First-principles data

| crystal | symmetry | case | method | remark | result | experimental value |
|---|---|---|---|---|---|---|
| LiLa2AuO2TeS | Pmm2 | 1 + 1 superlattice | DFT (r2SCAN) | - | harmonic mean of the directional hole effective masses 0.472 mₑ | - |
| titanium disulphide | P63/mmc | - | r²SCAN+D3(BJ) | - | a-axis lattice constant 3.331 angstrom; length of lattice vector c 12.01 angstrom; crystallographic density Dx 3.223 g cm⁻³; ⟨dNN⟩ 2.434 angstrom; mean bond length at the Ti site for 6-fold coordination 2.434 angstrom | TiS2 (C6, P-3m1): density 3.27 g/cm³ |
| Cr2Co2SiGe | P-3m1 | 4 + 4 superlattice | LAK | - | density of states within about 0.4 eV of the Fermi energy 0.524 states/eV per atom; spin polarisation in the vicinity of the Fermi level 11.99 %; largest single-site spin moment (m_max) 2.769 μ_B | - |
| KAu2P | I-42d | - | DFT-PBEsol | - | mean atomic volume 29.9 Å³ per atom | - |
| LaBrClI | Pm | 3 + 3 superlattice | hybrid DFT (HSE06) | - | computed energy gap 3.97 eV | - |
| RbBaP | F-43m | - | DFT-PBEsol | - | mean atomic volume 37.9 Å³ per atom | - |
| YSeS | Pmmm | 1 + 1 superlattice | revTPSS | - | strong-absorption onset (α = 10 μm⁻¹) 2.794 eV; reflectivity R(λ = 589 nm) 26.87 %; refractive index at 589 nm 3.127; k at 589 nm 0.266; refractive index at 193 nm 1.996; k at 193 nm 1.973 | - |
| Mg2LaSmCu4 | P-6m2 | 1 + 1 superlattice | DFT (r2SCAN) | doubtful: it includes the strain energy of another functional's geometry | E_f -0.11 eV per atom | - |
| SrPt3B | P4mm | - | PBEsol+SOC | - | computed energy gap 0.00 eV | - |
| HfTiFe4Al2 | P4/mmm | 1 + 1 superlattice | TASK | doubtful | density of states within about 0.4 eV of the Fermi energy 0.836 states/eV per atom; spin polarisation in the vicinity of the Fermi level -47.42 %; largest single-site spin moment (m_max) 2.414 μ_B | - |
| MnCo2Al2Ga2 | P4mm | 1 + 1 superlattice | PET-OMat-S (machine-learned potential) | - | mean atomic volume 13.4 Å³ per atom | - |
| Ag3Pt | Pm-3m | - | DFT (LDA) | doubtful: it includes the strain energy of another functional's geometry | E_f 0.05 eV per atom | - |
| Hf4Os2Al3In3 | P-3m1 | 2 + 2 superlattice | DFT (r2SCAN) | - | crystallographic density Dx 11.51 g cm⁻³; ⟨dNN⟩ 2.768 angstrom; a-axis lattice constant 5.391 angstrom; length of lattice vector c 17.43 angstrom; mean bond length at the Al site for 6-fold coordination 2.659 angstrom; mean bond length at the In site for 6-fold coordination 2.722 angstrom | - |
| PbAt2 | - | freestanding sheet, two layers, parallel, At over a deeper At | DFT (LDA) | - | electron affinity (EA) 4.29 eV | - |
| TiAu5 | Cmmm | - | MS0 | - | density of states within about 0.4 eV of the Fermi energy 0.517 states/eV per atom; spin polarisation in the vicinity of the Fermi level 21.17 %; largest single-site spin moment (m_max) 0.754 μ_B | - |
| MnCoGe | P63/mmc | - | hybrid DFT (HSE06) | - | density of states within about 0.4 eV of the Fermi energy 0.240 states/eV per atom; spin polarisation in the vicinity of the Fermi level -3.11 %; largest single-site spin moment (m_max) 3.770 μ_B | ordered moment 2.4 μB (hexagonal Ni2In-type, for Mn, NMR) |
| TaNbCo6 | P4/mmm | 2 + 2 superlattice | DFT-PBEsol | - | E_f -0.24 eV per atom | - |
| HfPd | P4/nmm | - | DFT (r2SCAN) | doubtful: the average over energy may be far from the value at the Fermi level itself, and can even change the other way | density of states within about 0.4 eV of the Fermi energy 0.844 states/eV per atom | - |
| SnSiO4 | I41/a | - | rigid-ion Morse (force field) | - | mean atomic volume 10.1 Å³ per atom | - |
| Mg3ZnSe4 | P-43m | - | mBJ | - | strong-absorption onset (α = 10 μm⁻¹) 4.383 eV; reflectivity R(λ = 589 nm) 13.48 %; refractive index at 589 nm 2.160; k at 589 nm 0.000; refractive index at 193 nm 2.863; k at 193 nm 1.622 | - |
| Sc6SiGeS4 | Pmmn | 2 + 2 superlattice | SevenNet-0 (machine-learned potential) | - | mean atomic volume 18.9 Å³ per atom | - |
| HfTiGe | P4/nmm | - | PET-OMAD-S (machine-learned potential) | - | E_f -0.76 eV per atom | - |
| chalcopyrite silver gallium disulfide | I-42d | - | AM05 | - | computed energy gap 0.87 eV | band gap 2.7 eV (77 K, photoluminescence excitation) |
| burnt lime | - | - | DFT (LDA) | - | computed energy gap 3.39 eV | band gap 6.9 eV (direct, optical) |
| MnNiAl2 | P4/mmm | - | LAK | doubtful | mean atomic volume 13.3 Å³ per atom | - |
| TaNb3Co2Ni2 | Cm | 2 + 2 superlattice | hybrid DFT (HSE06) | - | E_f 0.06 eV per atom | - |
| ScIr2Ge | I4/mmm | - | SevenNet-0 (machine-learned potential) | - | mean atomic volume 15.5 Å³ per atom | - |
| Cr2Mn3In | P4/mmm | - | optB86b-vdW | - | computed energy gap 0.00 eV | - |
| Er2Ir3Ga | R-3m | - | hybrid DFT (HSE06) | - | computed energy gap 0.00 eV | - |
| SrCuAlN | P4/nmm | - | DFT-PBEsol | - | E_f -0.54 eV per atom | - |
| A15 triniobium germanide | - | - | DFT (r2SCAN) | - | a-axis lattice constant 5.147 angstrom; crystallographic density Dx 8.556 g cm⁻³; ⟨dNN⟩ 2.650 angstrom; mean bond length at the Ge site for 12-fold coordination 2.877 angstrom | a = 5.174 Å (A15, neutron irradiated to 3.4e19 n/cm2, disordered, X-ray diffraction), density 8.47 g/cm³ (β-W type, X-ray density) |
| Ta4Nb2Mo3W3 | R-3m | 2 + 2 superlattice | PET-OMAD-S (machine-learned potential) | - | mean atomic volume 17.1 Å³ per atom | - |